{"formula": "MgBi2S4", "sg": "No. 166", "case": "neutral S vacancy", "xc": "HSE06+D3", "vacancy-induced Δμ_tot [Bohr magnetons]": 0.00}
{"formula": "W5Si3-type Cr5Si3", "case": "(112) slab, without spin polarization", "xc": "DFT (PBEsol)", "electron work function [eV]": 4.43}
{"formula": "Ba7CuRu16O48", "sg": "Cm", "xc": "r2SCAN meta-GGA", "largest atom-resolved magnetic moment [Bohr magnetons]": 1.37, "magnetic polarization J [T]": 0.01}
{"formula": "Pd2S3", "sg": "No. 59", "xc": "vdW-DF-cx", "calculated E_g (freestanding monolayer) [eV]": 0.35}
{"formula": "Sb4BO16P3", "sg": "No. 8", "xc": "vdW-DF-cx", "mean atomic volume [Å3/atom]": 12.2}
{"formula": "Co3LiO6", "sg": "No. 12", "xc": "r2SCAN meta-GGA", "net magnetic moment μ [μB per atom]": 0.00}
{"formula": "CuSbSe", "sg": "No. 31", "xc": "HSE06 hybrid DFT", "calculated band gap E_g [eV]": 0.00}
{"formula": "Bi2Pb3S6", "sg": "No. 12", "xc": "r²SCAN+rVV10", "mean atomic volume [Å3/atom]": 26.2, "experimental value": "Bi2Pb3S6 (Cmcm): volume 25.89 Å³/atom (diffraction)"}